Computed values

| crystal | space group | case | theory | remark | result | measured |
|---|---|---|---|---|---|---|
| Pd3Se4 | #166 | point defect Se(Pd)^0 (next to 6 Se), 28-atom simulation cell | PBEsol+DMFT | - | highest long-lived on-site d-electron moment in the paramagnetic (PM) phase 0.031 μ_B; highest instantaneous on-site magnetic moment of the d electrons 0.959 μ_B | - |
| Ag2SiTe3 | Cm | Pb substituting for Ag, 1 in 12 | OFR2 | doubtful: it includes the strain energy of another functional's geometry | substitutional energy 0.42 eV | - |
| NiAuSn6 | #148 | - | PET-OMat-S (machine-learned potential) | - | second-order elastic constant C44 20.82 GPa; Poisson's ratio from the Hill-averaged bulk and shear moduli 0.369; aggregate compressional wave velocity V_P 3.119 km s⁻¹; polycrystalline transverse sound velocity 1.419 km s⁻¹; Debye temperature from elastic wave velocities 163.9 K | - |
| CoNiInSb | #51 | - | AM05 | - | density of electronic states g(E) within roughly 0.4 eV on either side of the Fermi level 0.724 states/eV per atom; spin polarization near E_F -31.47 %; highest spin moment of any atom 0.839 μ_B | - |
| Ta4Nb5 | #164 | point defect Mn(Ta) (next to 8 Nb), site fraction 1/16 | PBEsol | - | substitutional energy 0.20 eV | - |
| KZrTe2 | #160 | point defect Br(Te) (site 2 of 2), site fraction 1/14 | r2SCAN | - | a-axis lattice constant 4.154 Å; cell parameter along the c axis 25.34 Å; relative change in volume per atom -0.336 % | - |
| Ba2MgZn3Si4 | P-4m2 | - | SG4 | - | density of electronic states g(E) within roughly 0.4 eV on either side of the Fermi level 0.253 states/eV per atom | - |
| Pd3Pt9Al4 | #38 | - | PBEsol | - | average bond length from Pd to its 12 closest atoms 2.738 Å | - |
| MgBeCdSe3 | #9 | - | r2SCAN | - | cell volume per atom 23.5 Å³ per atom | - |
| BaAg2GeS4 | #23 | (010) facet, film thickness 10.3 Å | HISS | doubtful: it includes the strain energy of another functional's geometry | surface formation energy 0.31 J/m^2 | - |
| YSc4N5 | #12 | (100) facet, film thickness 18.6 Å | r2SCAN | - | ionization potential 3.88 eV | - |
| PtSeTe | P21/m | (001) surface, 13.6 Å film | rev-vdW-DF2 | doubtful | density of electronic states g(E) within roughly 0.2 eV on either side of the Fermi level 0.371 states/eV per atom | - |
| O1-NiO2 | #164 | point defect Te(Ni), site fraction 1/9 | r2SCAN+D3(BJ) | - | computed largest E_g near the Fermi energy 0.811 eV; computed E_gap (HOMO-LUMO) 0.000 eV | - |
| GaAl4PAs4 | #8 | (010) facet, film thickness 6.0 Å | HISS | - | computed E_gap 1.16 eV | - |
| BaAuGa2 | #63 | - | WC | - | density of electronic states g(E) within roughly 0.2 eV on either side of the Fermi level 0.454 states/eV per atom | - |
| RbAcIn2Br6 | #146 | - | HSE06 | - | computed largest E_g near the Fermi energy 3.966 eV; computed E_gap (HOMO-LUMO) 3.966 eV | - |
| vacancy-ordered double perovskite Rb2ZrCl6 | #225 | (111) facet, film thickness 17.5 Å | r2SCAN+rVV10 | - | ionization potential 7.19 eV | - |
| Ba2In2O5 | #12 | - | HSE06 | - | a-axis lattice constant 11.87 Å; length of lattice vector b 4.312 Å; cell parameter along the c axis 6.372 Å | - |
| alpha-NaVO3 | C2/c | F substituting for O (2-fold site), 1 in 24 | vdW-DF2 | doubtful | computed largest E_g near the Fermi energy 2.730 eV | undoped NaVO3 (C2/c): band gap 3.1 eV (powder, 295 K, diffuse reflectance) |
| CsAuSe2S | #15 | point defect Vac(Se)^0, vs. pure elements, 30 atoms/cell | HSE06 | - | energy of formation 0.26 eV | - |
| V2Sn | I4/mmm | (101) surface, 6.1 Å film | r2SCAN | - | WF 3.55 eV | - |
| Y5ZrN6 | C2/m | (010) surface, 5.1 Å film | HSE06 | - | WF 2.19 eV | - |
| Hg3Zn2Se2Te3 | #8 | point defect Hg(Zn)^0 (next to 2 Se and 2 Te), 30-atom simulation cell | r2SCAN0 | - | computed largest E_g near the Fermi energy 1.284 eV; computed E_gap (HOMO-LUMO) 1.284 eV | - |
| BaIn3Bi2 | #12 | - | r2SCAN | - | a-axis lattice constant 17.14 Å; length of lattice vector b 5.735 Å; cell parameter along the c axis 9.785 Å; density 7.452 g cm⁻³; average nearest-neighbor distance ⟨d_NN⟩ 3.155 Å; ∠(a, c) of the conventional cell 123.5 ° | - |
| KIrTeSe | #12 | - | LAK | - | computed E_gap 1.28 eV | - |
| Zr6CO2 | #162 | - | SevenNet-0 (machine-learned potential) | - | B_0 144 GPa | - |
| Mn2CoAl | #216 | point defect Au(Al), site fraction 1/8 | r2SCAN | - | a-axis lattice constant 5.904 Å; mean distance between the dopant and its 8 nearest neighbours 2.618 Å; relative change in volume per atom -0.204 % | - |
| Ca3Mg7Ag4 | #12 | point defect Mg(i)^0, 42-atom simulation cell | PBEsol | - | density of electronic states g(E) within roughly 0.4 eV on either side of the Fermi level 0.526 states/eV per atom | - |
| VSe2 | #187 | - | HISS | - | highest spin moment of any atom 1.362 μ_B | - |
| MgMnBi2S4Br2 | #12 | point defect Br(S)^0 (3-fold site), vs. pure elements, 30 atoms/cell | MACE-MPA-0 (machine-learned potential) | not the ground state | energy of formation 0.04 eV | - |
| Ti2HfIr2CoAlGa | #24 | - | HSE06 | - | density of electronic states g(E) within roughly 0.4 eV on either side of the Fermi level 0.375 states/eV per atom; energy relative to the composition-weighted average of Ti2HfIr2CoAl2 and Ti2HfIr2CoGa2 in their P-4m2 forms -0.541 meV atom⁻¹ | - |
| ZnIn2Se4 | P-42m | - | r2SCAN | - | ΔH_f -0.76 eV per atom | - |